- ordered Ba₀.₅Ca₀.₅PtGa (space group P3̄m1): r²SCAN volume 23.5 Å3/atom
- Ni₇Cu₂ (space group P3̄1m): GGA-PBEsol volume 10.6 Å3/atom
- NbW3Co2Ni2Ge4 (space group Pm): GGA-PBEsol volume 13.3 Å3/atom
- MgScNO (space group P4/mmm): SevenNet-l3i5 (machine-learned potential) volume 10.7 Å3/atom
- ScBiS₃ (space group P2₁/m): PET-OMat-S (machine-learned potential) volume 26.0 Å3/atom
- Ag₂ZnSiO₄ (space group I4̄): GGA-PBEsol volume 12.8 Å3/atom; vs observed: Ag2ZnSiO4 (Pc): volume = 12.98 Å³/atom (diffraction)
- HfZr₂Ga₂ (space group P4/mbm): GGA-PBEsol volume 19.1 Å3/atom
- Rb₂ZrBrCl₅ (space group I4mm): SevenNet-0 (machine-learned potential) volume 32.7 Å3/atom
- ScZn4Ga2 (space group P2/m): HSE volume 16.7 Å3/atom
- Ni₂AuSn₄ (space group R3̄m): r²SCAN volume 19.7 Å3/atom
- CuZnAs (space group P6₃mc): PET-OMat-S (machine-learned potential) volume 18.5 Å3/atom
- Ag₄MnCoAl₂S₈ (space group C2): MACE-MPA-0 (machine-learned potential) volume 21.4 Å3/atom
- Na₂OsRuF₁₂ (space group C2): GGA-PBEsol volume 14.8 Å3/atom
- LaSc₃As₄Te₄ (space group Pm): r²SCAN volume 24.2 Å3/atom
- Hf₆AlAs₂ (space group P6̄2m): r²SCAN volume 19.5 Å3/atom
- Ga₃N₂P (space group C2): r²SCAN volume 13.9 Å3/atom
- carbon (space group Fd3̄m): GGA-PBEsol volume 5.6 Å3/atom; vs observed: volume = 5.67 Å³/atom (313 K, diffraction)
- Ag2AlGaS4 (space group C2/m): r²SCAN volume 20.0 Å3/atom
- Hf₂CN (space group P4/nmm): PET-OMAD-S (machine-learned potential) volume 11.8 Å3/atom
- ScTiN (space group Pnma): GGA-PBEsol volume 13.9 Å3/atom
- BaIn₃Bi (space group I4mm): PET-OMAD-S (machine-learned potential) volume 32.3 Å3/atom
- antiperovskite Ba₃SnO: MS-B86bl volume 33.2 Å3/atom; vs observed: volume = 32.34 Å³/atom (diffraction)
- InAuZrTe₃ (space group P2₁/m): SevenNet-l3i5 (machine-learned potential) (remark: doubtful: it relaxed to a cell whose proportions differ from the given one's by over 8%) volume 29.4 Å3/atom
- Co₆Pd (space group I4/mmm): PET-OMat-S (machine-learned potential) volume 11.6 Å3/atom